| crystal | space group | functional | result | expt. |
|---|---|---|---|---|
| CoSc(BO3)2 | R32, #155 | r2SCAN+rVV10 | mass density 4.17 g cm⁻³; E_compound − E_competing phases 53 meV per atom; cohesive energy per atom 6.51 eV atom⁻¹ | - |
| CsCN | Pmmn, #59 | r2SCAN meta-GGA | heat of formation -0.37 eV atom⁻¹ | CsCN (Pm-3m): formation enthalpy -27 kcal/mol (298 K) |
| Cs2PdI6 | Fm-3m | r2SCAN+rVV10 | net magnetic moment μ 0.00 μB/atom | - |
| TiMo intermetallic | P4/nmm, #129 | r2SCAN meta-GGA | maximum magnetic moment on an individual atom 0.56 μ_B; saturation magnetization 0.27 T; absolute spin polarisation at the Fermi level 26 %; magnetic energy difference ΔE = E_other − E_FM (lowest-energy other order) 12 meV per magnetic atom | - |
| lanthanum beryllium silicide (LaBeSi) | I4_1md, #109 | r2SCAN meta-GGA | maximum magnetic moment on an individual atom 0.16 μ_B; saturation magnetization 0.13 T; absolute spin polarisation at the Fermi level 42 % | - |
| strontium silver germanide (SrAg2Ge2) | I4/mmm, #139 | r2SCAN meta-GGA | mass density 6.93 g cm⁻³; E_compound − E_competing phases -20 meV per atom; cohesive energy per atom 3.42 eV atom⁻¹; total density of states (TDOS) at E_F 0.29 per eV per atom | - |
| ZnSiP2 | Pna21 | an optimally tuned hybrid with spin-orbit coupling | calculated band-gap energy 2.32 eV | ZnSiP2 (chalcopyrite, I-42d): band gap 2.07 eV |
| titanium aluminum boride (Ti2AlB2) | P-6m2, #187 | r2SCAN meta-GGA | cell volume per atom 12.0 Å3/atom | - |
| barium yttrium gold telluride (BaYAuTe3) | Cmcm, #63 | r2SCAN meta-GGA | calculated smallest direct gap 1.17 eV | - |
| barium holmium iron oxide (BaHoFe2O5) | P4/mmm, #123 | r2SCAN meta-GGA | cell volume per atom 12.6 Å3/atom | volume 12.95 Å³/atom (diffraction) |
| LaBi3As4 | Pm-3m | r2SCAN+rVV10 | mass density 8.03 g cm⁻³; E_compound − E_competing phases 85 meV per atom; cohesive energy per atom 3.42 eV atom⁻¹ | - |
| ytterbium aluminum thorium oxide (YbAl2ThO6) | Pmn2_1, #31 | r2SCAN meta-GGA | cell volume per atom 10.5 Å3/atom | - |
| Zr2Os intermetallic | I4/mcm, #140 | GGA-PBEsol | Allen–Dynes logarithmic average frequency 14.8 meV; λ_L (clean limit) 61 nm; superconducting coherence length in the clean limit 287 nm; spread of SC gap Δ(k) over the FS 52 %; electron–phonon coupling constant times mean square phonon energy 141 meV² | - |
| Y2O2(CO3) | Cmcm, #63 | HSE06, of the electrons alone, at long wavelengths | optical birefringence 0.107; n 1.818 | - |
| CaMgAg2 intermetallic | Fm-3m, #225 | r2SCAN meta-GGA | resistivity ρ at 300 K 15.0 μΩ·cm | - |
| lithium silver antimonide (LiAgSb) | F-43m, #216 | r2SCAN meta-GGA | cell volume per atom 22.4 Å3/atom | - |